compound; symmetry; system; theory; remark; result; experimental value
NiAl2 intermetallic; Immm, #71; -0.8% biaxial strain parallel to (001); PBE; -; volume 13.4 Å³/atom; -
Ti3Zn intermetallic; Pm-3m, #221; keeping the Ti3Au lattice; r²SCAN; -; "mean Fermi velocity 1.896 10⁵ m/s; shear modulus (Hill average) 51.03 GPa; Young's modulus (Hill average) 130.8 GPa; elastic constant C11 159.9 GPa; elastic constant C12 69.30 GPa; elastic constant C44 55.24 GPa"; -
KYTi2O6 (potassium yttrium titanium oxide); P4/mmm, #123; -; PBE; doubtful; mean electron effective mass 0.57 m_e; -
molybdenum disulfide (MoS2); -; 2D form, in-plane uniaxial ε = -1.6%, ⊥ shortest lattice translation; PBE; -; "mean distance to the nearest neighbour 2.400 Å; height between the outermost atoms 3.140 Å; shortest distance from Mo to its first shell of neighbours 2.400 Å; longest distance from Mo to its first shell of neighbours 2.413 Å; transverse strain in the plane 0.413 %"; -
CoNiGeSi; Pmm2, #25; uniaxially strained by +1.6% along [001]; PET-OMat-S (machine-learned potential); doubtful: it relaxed to a cell whose proportions differ from the given one's by over 8%; volume 12.3 Å³/atom; -
HZO (HfZrO4); Pc, #7; -; PBEsol; doubtful; mean electron effective mass 2.00 m_e; -
K2BaMgP2O8; P-3m1, #164; -; PBEsol; without LO-TO splitting; highest zone-center phonon frequency 1089 cm-1; -
CsSn2Br5 (cesium tin bromide); I4/mcm, #140; -; PBE; -; volume 37.4 Å³/atom; volume = 34.36 Å³/atom (diffraction)